Simulation summary

Compound  Space group  Case  Theory  Remark  Result  experiment
Li3MoO3F3  R3  under 4.5 GPa  HSE06  -  theoretical Eg (direct) 5.785 eV  -
zinc blende aluminium nitride  -  -  LDA  -  theoretical bandgap energy 3.24 eV  band gap = 5.34 eV (zinc blende, indirect)
titanium(II) selenide  P6_3/mmc  -0.5% uniaxial strain parallel to [0001]  LDA  without LO-TO splitting  highest Γ-point phonon frequency 281 cm-1  -
T2-MgAl2C2  -  -  r2SCAN  -  ΔEf -0.25 eV per atom  -
YSH  P6_3/mmc  (11-20) plane strained biaxially by +2%  PET-OMat-S (machine-learned potential)  -  lowest zone-centre optic mode frequency (negative when imaginary) 109.3 cm-1  -
WGe  P2_13  -  HSEsol  -  lowest zone-centre optic mode frequency (negative when imaginary) 57.58 cm-1  -
Ba3Al2Zn  P4/mmm  -  r²SCAN+D4  -  DOS within ~0.2 eV of EF 0.802 states/eV per atom  -
Cd3Ga2  P-3m1  in the unit cell of Ag3Ga2  PBEsol  without LO-TO splitting  highest Γ-point phonon frequency 216 cm-1  -
Sn2PbSi5  P-42m  -  PBEsol  -  elastic stiffness c33 100.7 GPa; elastic stiffness c44 48.09 GPa; VRH Poisson's ratio 0.250; vL (polycrystal) 4.925 km/s; transverse wave speed cT in a polycrystalline solid 2.842 km/s; ΘD (elastic) 319.0 K  -
CdBe7S5Se3  P3m1  (0001) plane strained biaxially by +0.5%  DD-r²SCANH  -  theoretical bandgap energy 3.47 eV  -
dilanthanum trisulfide  C2/m  -  r²SCAN+D3(BJ)-ATM+SOC  -  cell volume per atom 31.2 A^3/atom  La2S3 (Pnma): volume = 25.78 Å³/atom (diffraction)
NaPt2S3  R-3m  in the unit cell of NaPt2Se3  PBEsol  -  lowest zone-centre optic mode frequency (negative when imaginary) 43.85 cm-1  -
A15 Ta3Pt  -  -  PBEsol  -  calculated density 18.10 g/cm3; ⟨dNN⟩ 2.643 angstrom; a-axis length 5.135 angstrom; mean Ta–neighbor distance (14 nearest neighbors) 2.984 angstrom  -
PtPd3Mn4  I4/mmm  -2.4% uniaxial strain parallel to [100]  SevenNet-0 (machine-learned potential)  -  cell volume per atom 15.2 A^3/atom  -
HfTiSe4  Pmn21  -  r2SCAN  -  hole eff. mass (directional harmonic avg.) 0.878 m_e  -
In5N2PAs2  R3m  ε_biax = +2.4% in the (0001) plane, all other strains zero  EV93  -  DOS within ~0.2 eV of EF 0.079 states/eV per atom  -
ordered Si0.5Ge0.5  Imm2  under 0.5 GPa  Tersoff (force field)  -  cell volume per atom 22.5 A^3/atom  -
MgIn2SnAs4  I-42m  (001) plane strained biaxially by +1%  HSE06  -  a-axis length 6.162 angstrom; lattice constant c 11.93 angstrom; calculated density 4.929 g/cm3; ⟨dNN⟩ 2.631 angstrom; shortest Mg–neighbor distance in the first coordination shell 2.632 angstrom; maximum distance from Mg to its first-shell neighbors 2.632 angstrom  -
perovskite potassium metatantalate  -  -  r2SCAN  -  cell volume per atom 12.7 A^3/atom  volume = 12.69 Å³/atom (298 K, diffraction)
Pd4AuSn  C2/m  +1.5% uniaxial strain along [001]  SOGGA  -  cell volume per atom 15.6 A^3/atom  -
TaPdGeSi  Pmn2_1  -  PET-MAD-S 1.6 (machine-learned potential)  -  ΔEf -0.22 eV per atom  -
Ti3Pd  Pm-3n  -  LDA  -  DOS within ~0.2 eV of EF 1.294 states/eV per atom  -
SrZn2Ga3  P6/mmm  -  PET-OMat-S (machine-learned potential)  -  cell volume per atom 20.4 A^3/atom  -
Sr4TeSe3  Pmmm  -  mTASK  -  hole eff. mass (directional harmonic avg.) 0.567 m_e  -
SrCaPd2Zn  Imm2  -  PBEsol  without LO-TO splitting  highest Γ-point phonon frequency 201 cm-1  -
Hf4GeC2S  P-6m2  -  LDA  -  ΔEf -1.22 eV per atom  -
PbZn3SSe3  P3m1  -  vdW-DF2  -  electron effective mass m* 0.78 m_e  -
MnCoGa  I4mm  -  rev-vdW-DF2  -  net spin moment 1.39 μB per atom  -
Cs2PdH4  P4_2/mnm  +3.6% uniaxial strain parallel to [001]  PBEsol  -  E_strain 1.271 meV/atom; stress along the uniaxial loading direction (positive for tension) 0.491 GPa  -
K2LiScI6  I4/m  -  BEEF-vdW  -  ΔEf -1.52 eV per atom  -
HgGa2S2Se2  C2  under 1 GPa  r2SCAN  doubtful: two programs disagree under PBEsol  shortest Ga–neighbor distance in the first coordination shell 2.283 angstrom  -
zinc-blende ZnSe  F-43m  +2.25% uniaxial strain along [110]  LDA+U  -  lowest zone-centre optic mode frequency (negative when imaginary) 214.8 cm-1; ⟨ε∞⟩ 6.999; long-wavelength refractive index n∞ averaged over polarisation directions 2.646  unstrained ZnSe (F-43m): refractive index = 2.62 (average index); unstrained ZnSe (cubic, F-43m): electronic permittivity = 5.9